Calculated properties

## α-vanadium pentoxide, (100) plane strained biaxially by +3%
r2SCAN results
calculated smallest direct gap: 2.619 eV
observed: unstrained V2O5 (Pmmn): smallest direct gap 2.3 eV (powder, diffuse reflectance)

## LaSeO3H (P2_1/m, no. 11)
HSE06 results
calculated smallest direct gap: 4.262 eV

## Ge2S3 (R-3, no. 148), uniaxially strained by +2% along [0001]
r2SCAN results
calculated smallest direct gap: 0.729 eV

## SnS2 (Fd-3m)
optPBE-vdW results
calculated smallest direct gap: 1.151 eV
observed: SnS2 (CdI2 type (C6), P-3m1): smallest direct gap 2.88 eV (direct transition, optical absorption)

## AgPN2 (I-42d, no. 122)
r2SCAN+rVV10 results
calculated smallest direct gap: 3.099 eV

## YAgTe2 (P3m1, no. 156)
HSE06 results
calculated smallest direct gap: 2.308 eV

## ScZn3InO6 (R3m, no. 160)
HSE06 results
calculated smallest direct gap: 2.601 eV

## Ba3NiO4 (I4/mmm, no. 139)
HSE06 results
calculated smallest direct gap: 3.649 eV